First-principles data

DFT-PBEsol run on Zn₃Se₂Te (space group Imm2) finished: atomic volume = 24 Å³/atom
mBEEF run on Cu2AsTe (space group P-6m2), on the lattice of Pd2AsTe finished: density of states N(E) averaged over approximately E_F ± 0.2 eV = 0.526 states/eV per atom, avg. Fermi velocity v_F = 7.200 10⁵ m/s
DFT (r2SCAN) run on BaAg₂Br₈ (barium silver bromide) (space group I422), uniaxially strained by +2% along [110], zero transverse strain (remark: doubtful: it relaxed to a cell whose proportions differ from the given one's by over 8%; without LO-TO splitting) finished: highest phonon wavenumber at q = 0 (without LO–TO splitting) = 244 cm⁻¹
PBE0 run on Zn₂GeO₄ (zinc germanate) (space group Cmmm), fixed Zn₂SnO₄ cell (remark: without LO-TO splitting) finished: highest phonon wavenumber at q = 0 (without LO–TO splitting) = 661 cm⁻¹; vs expt.: unstrained Zn2GeO4 (R-3): highest zone-centre phonon 802 cm⁻¹ (micro-Raman)
DFT-PBEsol run on intermetallic SrAu₂AgZn₂ (space group P-3m1) finished: in-plane ρλ product = 11.13 10⁻¹⁶ Ω m², ρλ along the c-axis = 23.38 10⁻¹⁶ Ω m², polycrystalline Poisson's ratio ν (Hill average) = 0.328, speed of sound (longitudinal, polycrystalline) = 3.313 km/s, v_t (polycrystal) = 1.676 km/s, θ_D from elastic constants = 206.0 K
DFT-PBEsol run on intermetallic Ir₄Ni (space group R-3m), (0001) in-plane biaxial strain of -3% finished: atomic volume = 13 Å³/atom
BEEF-vdW run on ordered LiIn₀.₅Al₀.₅Se₀.₅S₁.₅ (space group P1) finished: calculated band gap = 2.6 eV
r2SCAN+D3(BJ)-ATM run on CdAl₂Se₃Te (space group P1) (remark: doubtful: it includes the strain energy of another functional's geometry) finished: formation energy from the elements = -0.8 eV/atom
rSCAN run on PbFeO₃ (lead iron oxide) (space group Pm-3m) finished: density of states N(E) averaged over approximately E_F ± 0.2 eV = 0.184 states/eV per atom, spin polarisation in the vicinity of the Fermi level = 19.58 %, maximum spin magnetic moment on a single atom = 3.340 μ_B; vs expt.: PbFeO3 (charge-ordered orthorhombic perovskite superstructure, Cmcm): ordered moment 3.8 μB (for Fe, 2 K, neutron powder diffraction)
DD-RSH-CAM run on fluorite-type strontium fluoride finished: calculated min. direct gap = 12.98 eV
MS1 run on CaIr₂SiGe (space group I4mm) finished: density of states N(E) averaged over approximately E_F ± 0.2 eV = 0.262 states/eV per atom
OFR2 run on CsYS₂ (cesium yttrium sulfide) (space group R-3m) finished: atomic volume = 28 Å³/atom
DFT (r2SCAN) run on K2YO6I (space group Fm-3m), +3% biaxial strain in the (001) plane, other dimensions held (remark: without LO-TO splitting) finished: highest phonon wavenumber at q = 0 (without LO–TO splitting) = 742 cm⁻¹
DFT (r2SCAN) run on CsH₂As (space group C2) finished: directionally averaged hole effective mass (harmonic mean) = 0.627 m0
DFT (r2SCAN) run on ordered Ta₀.₅Nb₀.₅W₅ (space group P-1) finished: density of states N(E) averaged over approximately E_F ± 0.4 eV = 0.365 states/eV per atom
PET-OMat-S (machine-learned potential) run on intermetallic SrLa (space group P-6m2) finished: K_0 = 17 GPa
hybrid DFT (HSE06) run on intermetallic Pt₂Pd₂Zn (space group C2/m) finished: density of states N(E) averaged over approximately E_F ± 0.4 eV = 0.620 states/eV per atom
DFT (LDA) run on ordered SnSe₀.₅Te₀.₅ (space group P4/nmm) finished: formation energy from the elements = -0.4 eV/atom
DFT (r2SCAN) run on CoNi₃Si₈ (cobalt nickel silicide) (space group Pm-3m), ε_[110] = -2.25%, uniaxial finished: electrical resistivity at 300 K = 8 micro-ohm cm
DFT (r2SCAN) run on InScN2 (space group I-42d) finished: atomic volume = 15 Å³/atom
DFT-PBEsol run on AgCuHgSnS4 (space group I-4), +1.5% biaxial strain in the (100) plane, other dimensions held finished: lowest zone-center optical phonon frequency (negative if imaginary) = 37.35 cm⁻¹
rVV10 run on LaFClI (space group R3m), (0001) in-plane biaxial strain of -0.75% finished: E(ε) − E(0) = 1.208 meV atom⁻¹, average in-plane stress (σ_xx + σ_yy)/2 (tensile > 0) = -0.942 GPa
PBEsol+DMFT run on A15 Mo₃Sn, under biaxial strain of +1.6% in the (110) plane, other dimensions fixed finished: calculated band gap = 0.0 eV
DFT (LDA) run on RbCsBr2 (space group R-3m) finished: atomic volume = 40 Å³/atom